DFT results

formula	space group	case	functional	result	experiment
MnMoC2	P63/mmc	at 3 GPa	PBEsol	mass density 8.094 g/cm3; mean NN distance 2.061 angstrom; mean bond length between the C site and its 6 nearest neighbours 2.091 angstrom	-
Sc3AlO6	R3	-	PBE	mass density 3.881 g/cm3; mean NN distance 1.991 angstrom; unit-cell edge length a 5.231 angstrom; c-axis length 13.97 angstrom; mean bond length between the Sc site and its 6 nearest neighbours 2.137 angstrom	-
Mg4TiSnO8	F-43m	-	PBEsol	mass density 4.262 g/cm3; mean NN distance 1.947 angstrom; unit-cell edge length a 8.483 angstrom; mean bond length between the Ti site and its 4 nearest neighbours 1.849 angstrom	-
Ce2SnO6	P-3m1	-	PBEsol	mass density 7.322 g/cm3; mean NN distance 2.252 angstrom; unit-cell edge length a 3.749 angstrom; c-axis length 9.220 angstrom; mean bond length between the Sn site and its 2 nearest neighbours 2.173 angstrom	-
L10 PtFe	P4/mmm	-	PBEsol	mass density 15.54 g/cm3; mean NN distance 2.656 angstrom; unit-cell edge length a 2.687 angstrom; c-axis length 3.712 angstrom; mean bond length between the Pt site and its 12 nearest neighbours 2.667 angstrom	a = 2.722, c = 3.7 Å (diffraction); PtFe (tetraferroplatinum, tetragonal, P4/mmm): density 15.16 g/cm³
CuSbSe2	P21/m	-	PBE+D3(BJ)	mass density 6.315 g/cm3; mean NN distance 2.537 angstrom; unit-cell edge length a 6.520 angstrom; lattice parameter b 3.996 angstrom; c-axis length 6.930 angstrom; β angle of the conventional unit cell 90.80 degrees	-
H4PF	P63mc	-	PBEsol	mass density 0.676 g/cm3; mean NN distance 1.280 angstrom; unit-cell edge length a 5.745 angstrom; c-axis length 9.287 angstrom; mean bond length between the P site and its 4 nearest neighbours 1.575 angstrom	-
calcite CaCO3	R-3c	-	r2SCAN	mass density 2.693 g/cm3; mean NN distance 1.506 angstrom; unit-cell edge length a 5.021 angstrom; c-axis length 16.96 angstrom; shortest Ca–X distance (X any atom) 2.363 angstrom	density 2.721 g/cm³ (calcite, 298 K), a = 4.99, c = 17.002 Å (trigonal)
C	Ia-3	-	LDA	mass density 3.688 g/cm3; mean NN distance 1.445 angstrom; unit-cell edge length a 4.423 angstrom; mean bond length between the C site and its 4 nearest neighbours 1.569 angstrom	C (phase not stated): density 3.51 g/cm³
ordered Cd0.75Zn0.25Se	Cm	-	PBE	mass density 5.330 g/cm3; mean NN distance 2.590 angstrom; unit-cell edge length a 15.90 angstrom; lattice parameter b 4.281 angstrom; c-axis length 14.87 angstrom; β angle of the conventional unit cell 117.8 degrees	-
Rb5AgTe3	P-62m	-	PBEsol	mass density 3.579 g/cm3; mean NN distance 3.206 angstrom; unit-cell edge length a 9.688 angstrom; c-axis length 5.240 angstrom; Rb-site bond distance averaged over the first neighbor shell 3.635 angstrom	-
PbZn5SeTe5	P3m1	-	PBE	mass density 5.597 g/cm3; mean NN distance 2.671 angstrom; unit-cell edge length a 4.338 angstrom; c-axis length 22.77 angstrom; mean bond length between the Zn site and its 4 nearest neighbours 2.654 angstrom	-